Compound; Space group; Case; Method; Remark; Volume per atom [Å3/atom]; experiment
HfZrTiO6; P3m1, #156; -; rVV10; -; 13.5; -
Ti2C; R-3m; -; PBEsol; -; 12.8; -
SrCu2O3; Cmmm, #65; -; vdW-DF-C09; -; 13.1; -
LaAs2O4Br; P4/mmm; -; CAM-B3LYP; -; 15.8; -
YMn2Al2C; P4/mmm, #123; -; r2SCAN; doubtful; 14.3; -
Sc2ZnGeN4; I-4; -; r2SCAN+D3(BJ)-ATM; -; 12.8; -
ZrMoTiTe6; R3, #146; -; rVV10; -; 28.6; -
kesterite Ag2ZnSnTe4; -; -; N12; -; 31.7; -
WVIr2; P4/mmm, #123; -; PET-OMat-S (machine-learned potential); -; 14.6; -
BaSr2Ga3; P-1, #2; -; r2SCAN+SOC; -; 35.9; -
ordered Ti3Mo0.5W0.5Co2; I4/mmm, #139; -; MS-B86bl; -; 14.0; -
CuAlSe2; P42/m; +1.5% biaxial strain in the (001) plane; SOGGA; -; 24.5; unstrained CuAlSe2 (I-42d): volume = 21.54 Å³/atom (diffraction)